We ran DFT (PBEsol) on trigonal TiSiC2 (#156) ((0001) in-plane biaxial strain of -1.5%) and found that its softest optical mode frequency at q = 0 (negative if unstable) is 72.52 1/cm.

When HfWO5 (Pm) (+1% biaxial strain in the (001) plane) is calculated with DFT (PBE), the volume is 14 Å³ per atom.

We ran PBE+D3(BJ) on hexagonal TaWS2Te2 (#187) and found that its mean density of states in a window of roughly ±0.2 eV centred on EF is 0.611 states/eV per atom.

We ran r2SCAN+rVV10 on orthorhombic BaCuO2 (#65) (remark: doubtful: it includes the strain energy of another functional's geometry) and found that its ΔE relative to Cmcm is 85.67 meV/atom.

We ran PBE+D3(BJ) on trigonal Mo2S3Te (#156) ((0001) in-plane biaxial strain of -1.5%) and found that its volume is 18 Å³ per atom.

We ran DFT (r2SCAN) on tetragonal Ti2Ga3 (#83) and found that its E_form is -0.5 eV per atom.

When orthorhombic OsC2 (#59) is calculated with DFT (r2SCAN), the mean density of states in a window of roughly ±0.4 eV centred on EF is 0.284 states/eV per atom.

We ran DFT (PBE) on WC-type TaC (remark: doubtful: it includes the strain energy of another functional's geometry) and found that its E − E_rocksalt is 415.4 meV/atom.

We ran optB88-vdW on tetragonal KCuF2 (#123) and found that its average vF is 1.587 10⁵ m/s, its GH is 14.34 GPa, its Hill Young's modulus EH is 39.43 GPa, its C11 is 65.79 GPa, its C12 is 57.82 GPa and its C13 is 31.33 GPa.

When M'-type GdTaO4 ((100) in-plane biaxial strain of +1.5%) is calculated with DFT (PBEsol), the volume is 13 Å³ per atom. Experimentally, unstrained GdTaO4 (P2/c) has a volume of 12.61 Å³/atom (diffraction).

We ran SevenNet-l3i5 (machine-learned potential) on trigonal Mg4TiSiO8 (#156) and found that its GH is 48.73 GPa, its Hill Young's modulus EH is 126.5 GPa, its C11 is 146.1 GPa, its C12 is 69.76 GPa, its C13 is 63.23 GPa and its C33 is 291.1 GPa.

We ran MACE-MPA-0 (machine-learned potential) on Co2FeGa (Fm-3m) and found that its B0 is 210 GPa.

When matlockite (PbFCl) (#129) ((001) in-plane biaxial strain of -1.5%) is calculated with WC (remark: doubtful), the hole conductivity effective mass (directional harmonic mean) is 0.947 m_0.

We ran DFT (PBEsol) on rhombohedral Ga4AlP2As3 (#160) ((0001) in-plane biaxial strain of -1.5%) and found that its strain along the (0001) plane normal is 0.716 %.

When trigonal SnSi3C2Ge2 (#156) ((0001) in-plane biaxial strain of -1%) is calculated with GFN1-xTB (tight binding), the mean density of states in a window of roughly ±0.4 eV centred on EF is 0.128 states/eV per atom, the strain energy is 2.109 meV/atom and the mean biaxial stress (tension positive) is -1.837 GPa.

We ran DFT (PBE) on a sheet of HfSTe (+1.5% biaxial strain in its plane) and found that its calculated direct gap Eg,dir is 0.837 eV.

When rhombohedral Bi2RuFeO6 (#146) (+3% biaxial strain parallel to (0001), zero out-of-plane strain) is calculated with DFT (PBE), the magnetic moment per atom is 0.6 μB/atom.

When trigonal V2S3Te (#156) (with the lattice vectors of Mo2S3Te) is calculated with HSEsol, the highest spin magnetic moment among all atomic sites is 1.125 Bohr magnetons.

We ran PBE+U on monoclinic BaCrAlO4 (#5) and found that its magnetic moment per atom is 0.4 μB/atom.

When YSc2InN4 (Cm) (+0.5% uniaxial strain along [100]) is calculated with DFT (PBEsol) (remark: doubtful), the effective mass of electrons is 0.41 m_0.

When orthorhombic Li2TiMoO6 (#25) is calculated with DFT (PBE), the volume is 13 Å³ per atom.

We ran DFT (PBEsol) on tetragonal BaSrZr2O6 (#123) and found that its B0 is 163 GPa.

We ran MACE-MPA-0 (machine-learned potential) on CuAu-ordered GaAlAs2 and found that its B0 is 74 GPa.

When B20 FeSi ([001] axis strained uniaxially by +2.4%) is calculated with revPBE (remark: without LO-TO splitting), the maximum zone-center phonon frequency (no LO-TO splitting) is 464 1/cm. When unstrained FeSi (cubic, P213) is measured, the highest zone-centre phonon is 466 cm⁻¹ (single crystal, 20 K, infrared reflectivity with Kramers-Kronig analysis).

When orthorhombic RhCo11 (#25) (+4.5% biaxial strain parallel to (100), zero out-of-plane strain) is calculated with DFT (PBEsol), the mean density of states in a window of roughly ±0.4 eV centred on EF is 1.115 states/eV per atom, the DOS spin polarization near EF is -56.51 %, the highest spin magnetic moment among all atomic sites is 1.752 Bohr magnetons, the strain energy is 66.24 meV/atom and the mean biaxial stress (tension positive) is 20.03 GPa.

We ran DFT (r2SCAN) on cubic FePt (#221) (remark: not the ground state) and found that its mean density of states in a window of roughly ±0.2 eV centred on EF is 1.081 states/eV per atom, its average vF is 3.558 10⁵ m/s, its DOS spin polarization near EF is -74.35 % and its highest spin magnetic moment among all atomic sites is 3.280 Bohr magnetons. Experimentally, FePt (chemically ordered) has an ordered moment of 2.8 μB (for Fe, neutron diffraction).

When rhombohedral TaMnB4 (#160) ((0001) in-plane biaxial strain of -1%) is calculated with DFT (PBEsol), the cell parameter a is 2.965 Å, the cell parameter along the c axis is 20.18 Å, the crystallographic density Dx is 9.047 g/cc, the average distance from each atom to its closest neighbor is 1.896 Å, the shortest B–neighbor distance in the first coordination shell is 1.712 Å and the longest center-to-vertex distance in the B coordination polyhedron is 2.034 Å.

When monoclinic InS (#12) ((001) in-plane biaxial strain of -0.5%) is calculated with PBE+D3(BJ), the cell parameter a is 11.63 Å, the length of lattice vector b is 3.953 Å, the cell parameter along the c axis is 4.289 Å, the crystallographic density Dx is 5.299 g/cc, the average distance from each atom to its closest neighbor is 2.552 Å and the shortest In–neighbor distance in the first coordination shell is 2.552 Å. Experiment gives unstrained InS (Pnnm) a density of 5.18 g/cm³.

When B6N3AsP2 (Cm) (+1% biaxial strain in the (001) plane) is calculated with DFT (PBEsol), the longest center-to-vertex distance in the B coordination polyhedron is 1.919 Å and the strain along the (001) plane normal is -0.202 %.

When orthorhombic Cu5NiSn2 (#38) is calculated with PET-OMat-S (machine-learned potential), the E_form is 0.0 eV per atom.

When tetragonal Zr3Ni4Si6 (#139) is calculated with DFT (PBE), the volume is 15 Å³ per atom.

When cubic GeC (#216) (with the lattice vectors of SiC) is calculated with DFT (PBEsol), the B0 is 322 GPa.